First-principles data

[PET-MAD-S 1.6 (machine-learned potential)] rhombohedral cesium gold fluoride CsAuF2 in R-3m: atomic volume = 20 Å³/atom
[MS2] rock-salt lead monoselenide in Fm-3m: atomic volume = 29 Å³/atom; vs expt.: volume 28.67 Å³/atom (298 K, diffraction)
[DFT (PBE)] monoclinic SnSiO4 in P2_1, +3% uniaxial strain parallel to [010]: atomic volume = 17 Å³/atom
[PET-MAD-S 1.6 (machine-learned potential)] simple cubic elemental antimony, at a pressure of 1.5 GPa: atomic volume = 28 Å³/atom; vs expt.: Sb (Pm-3m) at ambient pressure: volume 31.55 Å³/atom (diffraction)
[DFT (PBEsol)] rhombohedral copper gallium chromium selenide CuGaCr2Se6 in R3: atomic volume = 19 Å³/atom
[PET-OMat-S (machine-learned potential)] BaZrO3 in I4/mcm: atomic volume = 15 Å³/atom; vs expt.: BaZrO3 (Pm-3m): volume 14.73 Å³/atom (diffraction)
[PET-OMat-S (machine-learned potential)] tetragonal cadmium chromium oxide Cd2CrO4 in I4/mmm: atomic volume = 12 Å³/atom
[DFT (PBE)] monoclinic Cs2Sn4Cl5Br5 in Cm, +1.2% uniaxial strain parallel to [100]: atomic volume = 36 Å³/atom
[PET-OMAD-S (machine-learned potential)] Ruddlesden–Popper Li2La2Ti3O10, at a pressure of 12 GPa: atomic volume = 10 Å³/atom
[rev-vdW-DF2] trigonal Ge2As2Te5 in P-3m1, +1% uniaxial strain parallel to [11-20]: atomic volume = 28 Å³/atom
[PET-OMat-S (machine-learned potential)] monoclinic IrPdNi2Si2Ge2 in Pm, +1.5% (001) biaxial strain: atomic volume = 15 Å³/atom
[DFT (PBE)] monoclinic TiRuV4W2O20 in Pm: atomic volume = 16 Å³/atom
[r²SCAN+D3(BJ)] As2Se3 in C2/m: atomic volume = 24 Å³/atom; vs expt.: volume 23.13 Å³/atom (diffraction)
[DFT (PBEsol)] orthorhombic BiSbSe3 in Pnma: atomic volume = 27 Å³/atom
[r2SCAN meta-GGA] rhombohedral lead indium zirconium oxide PbIn2ZrO6 in R32: atomic volume = 14 Å³/atom
[PET-OMAD-S (machine-learned potential)] LaNiGa2 in Cmmm, at 9 GPa: atomic volume = 18 Å³/atom
[Tersoff (force field)] rhombohedral Ge9Si in R3m, +1% uniaxial strain parallel to [11-20]: atomic volume = 22 Å³/atom
[PBE+rVV10L] tetragonal potassium bismuth hafnium oxide KBiHf2O6 in P4/mmm: atomic volume = 14 Å³/atom
[DFT (PBE)] trigonal magnesium zinc oxide Mg2ZnO3 in P-3m1: atomic volume = 10 Å³/atom
[EAM (force field)] tetragonal Fe2Co3Pt3 intermetallic in P-4m2, -1.2% uniaxial strain parallel to [001]: atomic volume = 12 Å³/atom
[SevenNet-l3i5 (machine-learned potential)] monoclinic zirconium titanium nitride ZrTi5N6 in C2/m, +1% (001) biaxial strain: atomic volume = 10 Å³/atom
[DFT (PBE)] orthorhombic barium hafnium titanium oxide Ba3HfTi2O9 in Pmm2, -0.8% uniaxial strain parallel to [010]: atomic volume = 14 Å³/atom
[PET-MAD-S 1.6 (machine-learned potential)] ZnCd2F2Br4 in P4/mmm: atomic volume = 27 Å³/atom
[DFT (PBE)] trigonal Pb2SSe in P3m1: atomic volume = 35 Å³/atom